First-principles data

compound	symmetry	case	theory	remark	calculated bandgap [eV]	lab value
Ni2Cu3	C2/m	+2.4% biaxial strain in the (001) plane, other dimensions held	DFT (PBE)	-	0.00	-
Ti4S4Te3Se	-	2D slab, biaxially strained in plane by +1.2%	DFT (PBEsol)	-	0.00	-
AlIn3Sb2P2	Cmm2	at 3 GPa	HSE06 hybrid DFT	-	0.92	-
defect chalcopyrite Ga2ZnSe4	-	+1% biaxial strain parallel to (001)	DFT (PBEsol)	-	1.44	unstrained Ga2ZnSe4 (defect chalcopyrite, I-4): band gap = 2.2 eV (298 K, approximate)
ordered Ta0.4Nb0.6C	Immm	+0.75% uniaxial deformation along [100]	DFT (PBE)	-	0.00	-
PtHfS4	P2/m	-0.8% uniaxial deformation along [001]	PBE+D3(BJ)	-	0.62	-
Mn6PtAl2	P-62m	at 5 GPa	DFT (PBEsol)	doubtful	0.00	-
Ti2ZrPb3O9	Pmm2	+2% biaxial strain in (100), no Poisson relaxation	DFT (PBEsol)	-	2.06	-
rutile TiO2	P42/mnm	-	HSE06 hybrid DFT	-	3.41	band gap = 3.05 eV (rutile, 298 K)
AlB3N4	Pm	shear strain of +3.6% between the [100] and [010] directions	DFT-LDA	-	2.58	-
AlCuS2	P6_3/mmc	-	DFT-LDA	-	1.22	AlCuS2 (I-42d): band gap = 3.5 eV (optical absorption and thermoreflectance)
Nb2CN	R-3m	+2% biaxial strain parallel to (10-10)	DFT (PBEsol)	-	0.00	-